We ran r²SCAN on the (001) surface of BiPO4 [Cmcm] (14.4 Å film) and found that its conduction band minimum below the vacuum level is 3.11 eV.
We ran PBEsol on a neutral vacant Si site (VSi) (next to 6 Ni, 1 Pd and 2 Ru) in Ru₄PdNi₃Si₄ (ruthenium palladium nickel silicide) [Pm, No. 6] (periodic cell with 24 atoms) and found that its density of states within about 0.4 eV of the Fermi energy is 0.872 states/eV per atom.
We ran LDA on a 2D form of PbSn₃O₄ (lead tin oxide) [Amm2, No. 38] (1L) (remark: doubtful) and found that its average electron effective mass is 1.39 mₑ.
When Li3NbTe3S [R3m] is calculated with PBE, the volume per atom is 33.9 Å^3/atom.
We ran PBEsol on a (001) slab of CaSi (calcium silicide) (approximately 8 Å thick, with La on the outermost Ca sites) and found that its mean nearest-neighbor separation is 2.734 Å, its thickness excluding van der Waals radii is 6.142 Å and its distance from a substituent to the closest unsubstituted atom of the slab is 3.071 Å.
When a Sn atom occupying a Sb lattice site (SnSb) in As1 B2 Sb1 [R3m, No. 160] (substitution level 1/7) is calculated with r²SCAN (remark: doubtful: it includes the strain energy of another functional's geometry), the ΔE_sub is 0.82 eV.
We ran PBE+D3(BJ) on a sheet of AlScO3 [P3m1] (4 layers) (remark: doubtful) and found that its work function is 8.76 eV.
When As1 Br1 Sn2 [Pmn2₁, No. 31] is calculated with LDA, the calculated smallest valence-to-conduction band gap at the same k-point is 0.681 eV.
We ran r²SCAN on intermetallic Ti₂AuCu [P4mm, No. 99] and found that its density of states within about 0.2 eV of the Fermi energy is 0.511 states/eV per atom and its mean magnitude of the group velocity on the Fermi surface is 4.109 10⁵ m/s.
When the neutral Cu interstitial (Cuᵢ) in Al1 O4 P1 [I4̄, No. 82] (biaxial ε∥ = -1.5% on (001), 48 atoms/cell) is calculated with LDA, the M_tot per cell is 1 Bohr magnetons and the maximum atom-resolved spin moment is 0.835 Bohr magnetons.
We ran PET-MAD-S 1.6 (machine-learned potential) on C1 Ge1 Si8 Sn6 [Cm, No. 8] and found that its formation enthalpy is 0.31 eV per atom.
Experiment gives TiGe2 (Fddd) a volume of 15.97 Å³/atom (diffraction). We ran PBE on TiSi2-type TiGe₂ and found that its volume per atom is 16.1 Å^3/atom.
We ran LDA on PtPdNi2Si4 [Pm] and found that its density of states within about 0.4 eV of the Fermi energy is 0.256 states/eV per atom.
We ran PBEsol on LaB₂ (lanthanum boride) [Fmmm, No. 69] and found that its density of states within about 0.4 eV of the Fermi energy is 0.564 states/eV per atom.
We ran r²SCAN on the (110) surface plane of RhTaO₄ (rhodium tantalum oxide) [I4₁md, No. 109] (9.5 Å thin film) and found that its surface energy γ is 1.55 J m-2.
When the neutral Pt self-interstitial (Ptᵢ) in Pt1 Se1 Te1 [P3m1, No. 156] (periodic cell with 27 atoms) is calculated with PBEsol, the density of states within about 0.4 eV of the Fermi energy is 0.389 states/eV per atom.